Simulation summary

PET-OMat-S (machine-learned potential) gives MnFePtNi9 in #99 (applied [110]–[001] shear of +2.4%) an E_strain of 2.511 meV/atom and a τ_shear of 2.937 GPa.

r2SCAN predicts that MgVAsO6 in #8 (-0.75% [001] uniaxial strain) has a computed energy band gap of 2.5 eV.

PET-OMAD-S (machine-learned potential) predicts that Pt2Pd2GeSi3 in #6 has an E_f of -0.6 eV/atom.

PBEsol gives SnSiO4 in #186 an average electron effective mass of 0.47 m_0.

MACE-MPA-0 (machine-learned potential) gives MgCdAs2O7 in #5 an E_f of -1.7 eV/atom.

r2SCAN+rVV10 gives PdAu3 in #187 an incompressibility of 170 GPa.

optB88-vdW gives MgZnSi2O6 in #8 (-1% [010] uniaxial strain) (remark: doubtful) a reciprocal of the direction-averaged inverse hole effective mass of 2.041 m_0.

PBE gives CrCTe in #31 (biaxial ε_∥ = -2%, (010) plane) a magnetic moment per atom of 0.7 μB per atom.

LDA predicts that CuNi2O3 in #12 has a near-Fermi-level density of states (DOS, window half-width ≈ 0.4 eV) of 0.572 states/eV per atom, a spin polarisation near the Fermi level of -9.67 % and a largest local magnetic moment (spin contribution) of 1.062 μ_B.

PBEsol gives GePbCSn in #25 (remark: doubtful: it includes the strain energy of another functional's geometry) an E_f of 0.8 eV/atom.

PBE+SOC gives θ-TaN in #187 (biaxial ε_∥ = +0.5%, (0001) plane) a near-Fermi-level density of states (DOS, window half-width ≈ 0.2 eV) of 0.022 states/eV per atom.

PBEsol gives Ba2TiNbO6 in #123 (lattice parameters set to Sr2TiNbO6 values) a near-Fermi-level density of states (DOS, window half-width ≈ 0.2 eV) of 0.188 states/eV per atom.

r2SCAN gives CdSn2CuO4 in #99 (P = 2 GPa) (remark: doubtful) a near-Fermi-level density of states (DOS, window half-width ≈ 0.2 eV) of 0.114 states/eV per atom.

EAM (force field) gives PdPt2Ni2 in #44 an incompressibility of 209 GPa.

PBE predicts that BaPbOS in #160 has an average electron effective mass of 0.29 m_0.

PBEsol predicts that Cr2As in P4/nmm (+2% biaxial strain in the (001) plane, other dimensions held) (remark: doubtful) has a computed energy band gap of 0.0 eV.

GW (G₀W₀@PBE) gives w-BN (-1.5% [0001] uniaxial strain) a computed minimum direct energy gap of 10.35 eV. As measured, BN (hexagonal layered, P63/mmc) has a smallest direct gap of 6.36 eV (film, 300 K, photocurrent excitation spectroscopy).

PET-MAD-S 1.6+D3(BJ) (machine-learned potential) predicts that Zr2Br3Cl5 in #1 (biaxial ε_∥ = -2%, (001) plane) has an E_strain of 2.377 meV/atom and an average in-plane stress (σ_xx + σ_yy)/2 (tensile > 0) of -0.670 GPa.

PBEsol gives Ba2ZrTiO6 in #99 an E_f of -3.3 eV/atom.

PBE gives rock salt NaBr in #225 an E_f of -1.7 eV/atom. Experimentally, NaBr (Fm-3m) has a formation enthalpy of -86 kcal/mol (298 K).

HSEsol gives a sheet of HSnPO3 a computed minimum direct energy gap of 5.197 eV.

PBE gives a sheet of HfPbTe2Se2 an average nearest-neighbor distance ⟨d_NN⟩ of 2.766 Å, an out-of-plane distance between the outermost atoms of 3.622 Å, a cell parameter a of 3.828 Å, a b-axis lattice constant of 7.345 Å and a mean Pb-site bond distance (CN = 6) of 3.122 Å.

LDA predicts that TiVO4 in #119 ((001) biaxial strain, ε_∥ = +1.5%, ε_⊥ = 0) has a near-Fermi-level density of states (DOS, window half-width ≈ 0.2 eV) of 0.543 states/eV per atom, a spin polarisation near the Fermi level of 82.37 %, a largest local magnetic moment (spin contribution) of 0.764 μ_B, an E_strain of 7.823 meV/atom and an average in-plane stress (σ_xx + σ_yy)/2 (tensile > 0) of 7.975 GPa.

PBEsol gives Sc2TaNbO8 in Pnc2 (remark: doubtful) a reciprocal of the direction-averaged inverse hole effective mass of 1.967 m_0.

MACE-MPA-0 (machine-learned potential) predicts that HfTi2IrSi4 in #6 (biaxial ε_∥ = -1.5%, (001) plane) has an E_strain of 3.755 meV/atom and an average in-plane stress (σ_xx + σ_yy)/2 (tensile > 0) of -2.683 GPa.

PBE gives MgZnO2 in P3m1 (P3m1 order with 17% unlike pairs) a density ρ of 4.112 g/cm³, an average nearest-neighbor distance ⟨d_NN⟩ of 1.996 Å, a cell parameter a of 3.297 Å and a c of 15.66 Å.

PET-MAD-S 1.6 (machine-learned potential) gives SnSi3C2Ge2 in #25 (remark: doubtful: it relaxed to a cell whose proportions differ from the given one's by over 8%) a wavenumber of the lowest-lying optical phonon at the Brillouin zone centre (negative if imaginary) of 105.2 cm-1.

PBE predicts that GaAlO3 in #160 (biaxial ε_∥ = -1.6%, (11-20) plane) has a computed minimum direct energy gap of 2.860 eV. Measurements on GaAlO3 (alloy, R-3c) find a band gap of 6.45 eV (film, XPS energy-loss onset).

PBE gives SiGe in #146 an incompressibility of 67 GPa.

PET-OMat-S (machine-learned potential) predicts that AlAs ((001) biaxial strain, ε_∥ = +2.25%, ε_⊥ = 0) has an E_strain of 10.74 meV/atom and an average in-plane stress (σ_xx + σ_yy)/2 (tensile > 0) of 3.122 GPa.

PBE gives SnSi4Ge5 in R3m a near-Fermi-level density of states (DOS, window half-width ≈ 0.2 eV) of 0.064 states/eV per atom.

PBE predicts that Hf2Ti2AlN3 in #164 (biaxial ε_∥ = +1.5%, (0001) plane) has a near-Fermi-level density of states (DOS, window half-width ≈ 0.4 eV) of 0.304 states/eV per atom.